DFT results

Lu2Cu2Pb (space group Cmmm) / r²SCAN+rVV10 / volume per atom: 20.2 Å³ per atom
LaN (space group R3m) / r²SCAN+rVV10 / volume per atom: 18.6 Å³ per atom [experiment: LaN (Fm-3m): volume 18.50 Å³/atom (diffraction)]
trigonal Ho2O2CN2 (space group P-3m1) / r²SCAN / volume per atom: 13.6 Å³ per atom
rhombohedral Pd2TeSe6 (space group R-3) / DFT-LDA / volume per atom: 20.2 Å³ per atom